Calculated properties

MgB (space group R-3m) by r2SCAN+rVV10 => volume per atom 12.6 Å³ per atom
monoclinic FeAs2O6 (space group C2/m) by r2SCAN+U => volume per atom 10.2 Å³ per atom
tetragonal SrTiO3 (space group I4/mcm) by DFT-r2SCAN => volume per atom 11.9 Å³ per atom [expt.: volume 11.84 Å³/atom (diffraction)]
YbOBr (space group P4/nmm) by r2SCAN+rVV10 => volume per atom 19.5 Å³ per atom [expt.: volume 19.84 Å³/atom (diffraction)]